| crystal | symmetry | system | method | remark | result | experiment |
|---|---|---|---|---|---|---|
| Si: silicon with 1 As and 2 C added, and 2 Si removed, structure 5c11dc | - | - | Our DFT code (PBEsol) | - | energy from the start -0.21 eV | - |
| K$_{4}$NaAlO$_{4}$ | No. 23 | - | HSE06 | - | computed least direct gap 4.31 eV | - |
| TaNb | P4/mmm | - | PBE | - | magnetic moment 0.00 μB/atom | - |
| iron Σ3(112) CSL boundary decorated with two atoms of boron | - | - | VASP (PBEsol) | - | boundary energy -1.16 J/m²; segregation energy -1.02 eV per solute; boundary expansion 0.594 Å | - |
| lead dioxide (PbO$_{2}$) | No. 164 | - | optB86b-vdW | - | volume 14.8 Å³/atom | PbO2 (P42/mnm): volume 13.88 Å³/atom (diffraction) |
| NdNiGe (001) | No. 129 | no spin | r²SCAN | - | work function 2.23 eV | - |
| rhenium sulfide selenide (ReSeS) | No. 216 | - | r²SCAN+rVV10 | - | formation energy -0.57 eV/atom | - |
| Mn$_{4}$Rh$_{7}$Ge$_{6}$ | No. 229 | - | r²SCAN | - | largest atomic moment 4.17 μB; magnetisation 0.00 T; size of the spin polarisation at Fermi level 0.0 %; lead of parallel spins over the best other order -15 meV per magnetic atom | - |
| Al$_{34}$Ga$_{12}$In$_{2}$N$_{48}$:C | - | - | Our DFT code (r²SCAN, Freysoldt) | - | (+/−) depth 0.654 eV; correlation energy U 0.201 eV | - |
| NdNiSn$_{2}$ (131) | No. 63 | - | RPBE | - | adsorption energy of H by RPBE -0.04 eV; adsorption energy of CH3 by RPBE 0.92 eV; adsorption energy of H less that of CH3 by RPBE -0.96 eV | - |
| La$_{2}$C | No. 166 | - | r²SCAN | - | density 5.72 g/cm³; cohesive energy 5.38 eV/atom; states at Fermi level 0.60 per eV per atom | - |
| Y2O3 | R-3c | - | HSE06 | - | computed band gap 6.05 eV | Y2O3 (Ia-3): band gap 5.6 eV (approximate) |
| sodium hexafluoroplumbate (Na$_{2}$PbF$_{6}$) | No. 71 | - | r²SCAN with spin-orbit coupling | - | spin splitting at the valence edge in r2SCAN 0.000 meV; Rashba coefficient of the valence edge in r2SCAN 0.00 eV Å; spin splitting at the conduction edge in r2SCAN 0.000 meV; Rashba coefficient of the conduction edge in r2SCAN 0.00 eV Å; valley splitting of the valence edge in r2SCAN 0.000 meV | - |
| HgCl2 | P-3m1 | (10-13) surface | rev-vdW-DF2 | - | surface energy 0.20 J/m2 | - |
| ZnTe, doped with 10^17.65 cm⁻³ Li, grown at 600 °C with anion share 1 | - | - | HSE (33% exact exchange) defect energies with mass action | - | log10 of the holes per cm³ 17.56; log10 of the solubility per cm³ 19.30; supersaturation -0.467 eV | - |
| NbSe$_{2}$Cl$_{2}$ | No. 12 | - | r²SCAN+rVV10 | - | density 4.57 g/cm³; energy above competing phases -8 meV/atom; cohesive energy 4.12 eV/atom | - |
| ZrGa$_{2}$Al | No. 119 | - | r²SCAN | - | shear modulus 84 GPa; Young's modulus 202 GPa | - |
| Ag(100)\|NiO\|MgO at −0.5% strain | - | - | Our DFT code (PBE) | - | work function 3.53 eV; ordering energy 149 meV; film's stress 1.51 N/m; work of separation 0.846 J/m² | - |
| In$_{2}$GaAlO$_{6}$ | No. 187 | - | r²SCAN+rVV10 | - | density 6.31 g/cm³; energy above competing phases 18 meV/atom; cohesive energy 5.23 eV/atom | - |
| Pd$_{4}$PtSnP | No. 25 | - | r²SCAN | - | density 11.68 g/cm³; energy above competing phases -9 meV/atom; cohesive energy 4.64 eV/atom; states at Fermi level 0.41 per eV per atom | - |
| 700 °C-grown Si_(1−x)Ge_x:Zn (x = 23%, Zn concentration 10^19 cm⁻³) | - | - | Our DFT code (r²SCAN) | - | log10 of the holes per cm³ 18.51; log10 of the compensating charge per cm³ 13.94; supersaturation 0.687 eV | - |
| Th$_{2}$Ru$_{2}$Pb (010) | No. 65 | - | PET-MAD, on structures that it relaxed and DFT didn't | on the Th side of (010), nearest to Ru | barrier to splitting gaseous N2 by a learned potential, which relaxed the structures 0.10 eV; barrier to splitting adsorbed N2 by a learned potential, which relaxed the structures 0.88 eV; transition-state energy for splitting N2 by a learned potential, which relaxed the structures 0.10 eV; energy of N2's fragments side by side by a learned potential, which relaxed the structures -1.48 eV | - |
| ZnInIO6 | P42nm | - | G0W0@r²SCAN | - | computed band gap by G0W0 2.82 eV | - |
| K$_{3}$Bi$_{4}$Te$_{8}$ | No. 164 | compare: mixture | PBEsol against the same mixture | - | energy in PBEsol above the mixture of its competing phases 42 meV per atom | - |
| aluminum-doped 4H-SiC with a doping concentration of 10^19 cm⁻³, annealed at 1200 °C after growth at 1800 °C, an anion share of 0.5 and a hydrogen pressure of 10^−1 bar | - | - | Our DFT code (r²SCAN) | hydrogen from H2 or its compound with the anion, whichever gives it the lower chemical potential | log10 of the holes per cm³ 18.25; acceptor level 0.160 eV; log10 of the compensating charge per cm³ 13.34; supersaturation -0.957 eV | - |
| Nb$_{5}$Ge$_{2}$B | No. 140 | - | r²SCAN | - | volume 15.5 Å³/atom | - |
| MgRh$_{3}$H$_{4}$ | No. 221 | - | r²SCAN+rVV10 | - | computed band gap 0.00 eV | - |
| Y$_{2}$Ru$_{5}$B$_{4}$ | No. 69 | - | r²SCAN | - | volume 13.7 Å³/atom | - |
| NaAc$_{4}$AsTe$_{4}$ (0001) | No. 166 | - | r²SCAN | - | work function 2.05 eV | - |
| Pt2B | P63/mmc | (10-10) surface | r²SCAN+rVV10 | - | surface energy 1.59 J/m2 | - |
| Sr$_{2}$GaNbO$_{6}$ | No. 87 | - | GW (G0W0@r²SCAN) | - | computed band gap 5.46 eV | band gap 3.8 eV (powder, diffuse reflectance) |
| BaVN$_{2}$ | No. 129 | - | r²SCAN | - | formation energy -1.16 eV/atom | - |